Computed values

| formula | symmetry | theory | volume per atom [Å³/atom] | measured |
|---|---|---|---|---|
| ScRu₄P₂ | P4₂/mnm | r²SCAN | 14.4 | - |
| LaBiO₃ | P4/nmm | r2SCAN+U | 17.4 | - |
| In5O5(OH)Cl4 | Cmc21 | optB86b-vdW | 17.7 | - |
| Ca₇CdZn₁₆Sb₁₆ | C2/m | HSEsol | 24.7 | - |
| Bi2Mg8O11 | P-1 | HSE06 | 11.2 | - |
| LaReBeB₃ | Cmmm | r²SCAN | 12.0 | - |
| Sc₃BO₂ | P6₃/mmc | r²SCAN | 12.3 | - |
| CaWO₄ | Pbcn | r²SCAN | 13.4 | CaWO4 (I41/a): volume 13.03 Å³/atom (diffraction) |
| Bi₂O₃ | Cmcm | HSE06 | 18.6 | Bi2O3 (P-421c): volume 16.91 Å³/atom (diffraction) |
| Cs₂InGaTeS₃ | Cm | r2SCAN+rVV10 | 34.3 | - |
| Zr₄C₂O₃ | R3̄m | r²SCAN | 12.3 | - |
| Cu₄S₃ | P6₃/m | PBEsol | 18.6 | - |